Formula, Space group, System, Functional, Remark, Result, measured
orthorhombic TaW₃S₈, "Imm2, orthorhombic", at 3 GPa, GFN1-xTB (tight binding), -, density of states within about 0.4 eV of the Fermi level 0.316 states/eV per atom, -
rhombohedral H₄PbNCl₃, "R3, rhombohedral", -, PET-MAD-S 1.6+D3(BJ) (machine-learned potential), -, volume 19.3 Å³ per atom, -
MnN, I4/mmm, -, HSE06, -, density of states within about 0.4 eV of the Fermi level 0.183 states/eV per atom; largest spin moment on one atom 3.740 μB, "MnN (theta-MnN, tetragonally distorted NaCl type, I4/mmm): ordered moment 3.3 μB (for Mn, 300 K, neutron powder diffraction)"
trigonal VSn₂PtS₈, "P3̄m1, trigonal", -, r2SCAN+SOC, -, net moment 0.08 μB per atom, -
tetragonal Gd₂Ag₂In, "P4/mbm, tetragonal", -, HSE06, -, energy of formation -0.38 eV per atom, -
orthorhombic Y₄Sb₃S, "Pmm2, orthorhombic", -, HSE06, -, calculated band gap 0.00 eV, -
hexagonal ZrNbSi, "P6̄2m, hexagonal", -, PBEsol, -, density of states within about 0.2 eV of the Fermi level 1.003 states/eV per atom, -
orthorhombic MnCoSi, "Pnma, orthorhombic", under uniaxial strain of +1% in the [010] direction, TM, -, net moment 1.25 μB per atom, -
rhombohedral PbTaNbV₂O₁₁, "R3m, rhombohedral", +2% (0001) biaxial strain, r²SCAN, -, lattice constant a 5.678 Å; lattice constant c 26.78 Å; density 5.058 g/cm³; mean distance to the nearest neighbour 1.813 Å; shortest distance from Ta to its first shell of neighbours 1.947 Å; longest distance from Ta to its first shell of neighbours 2.018 Å, -
tetragonal Fr₂NiH₄, "I4/mmm, tetragonal", -, r²SCAN, -, mean electron mass 0.51 electron masses, -
cubic KBaBi, "F4̄3m, cubic", -, SOGGA, doubtful, hole mass (harmonic mean over directions) 0.969 m_e, -
Re3Fe2Co3, Pm, -, HSE06, -, net moment 0.59 μB per atom, -
β-acetonitrile (C₂H₃N), "Cmc2₁, orthorhombic", -, r2SCAN+D3(BJ), -, volume 9.5 Å³ per atom, "volume 10.74 Å³/atom (206 K, diffraction)"
monoclinic Li₃AsSSe₃, "Cm, monoclinic", Cm atomic arrangement with 50% mixed pairs, PBEsol, -, volume 22.4 Å³ per atom, -
monoclinic Cs₄Te₃Se, "Pm, monoclinic", -, Hartree-Fock, -, calculated smallest direct gap 7.484 eV, -
Cd5HgS3Te3, Cm, -, r²SCAN, -, hole mass (harmonic mean over directions) 0.230 m_e, -
trigonal CdS (cadmium sulfide), "P3m1, trigonal", -, GW (G0W0 from PBE), -, calculated smallest direct gap 1.884 eV, CdS (P63mc): band gap 2.4 eV (295 K)
Rb2SrSn2S4, C2/m, -, SG4, -, calculated band gap 0.84 eV, -
trigonal NbTi₂SiC₄, "P3m1, trigonal", -, RPA@r2SCAN, -, energy of formation -0.07 eV per atom, -
PuRuB4, Cmmm, +2% uniaxial strain along [010], PBEsol, not the ground state, "density of states within about 0.4 eV of the Fermi level 0.870 states/eV per atom; spin polarisation near the Fermi level 69.19 %; largest spin moment on one atom 4.147 μB; energy relative to the unstrained cell 5.796 meV/atom; uniaxial stress, positive in tension 9.098 GPa", -
rhombohedral Sc₄SeTe₂, "R3̄m, rhombohedral", -, r²SCAN, -, density of states within about 0.2 eV of the Fermi level 0.965 states/eV per atom, -
Al3B3N4As2, P3m1, -1.5% biaxial strain in the (0001) plane, r2SCAN+rVV10, -, lattice constant a 2.905 Å; lattice constant c 18.04 Å; density 4.020 g/cm³; mean distance to the nearest neighbour 1.757 Å; shortest distance from As to its first shell of neighbours 1.940 Å; longest distance from As to its first shell of neighbours 2.016 Å, -
orthorhombic MnFeCo₂Ni₄, "Pmm2, orthorhombic", fixed MnFePd₂Ni₄ cell, r²SCAN, -, density of states within about 0.2 eV of the Fermi level 0.633 states/eV per atom; spin polarisation near the Fermi level -52.74 %; largest spin moment on one atom 3.794 μB, -
tetragonal LaAgGa₂Al, "I4̄m2, tetragonal", -, HSE06, -, calculated band gap 0.00 eV, -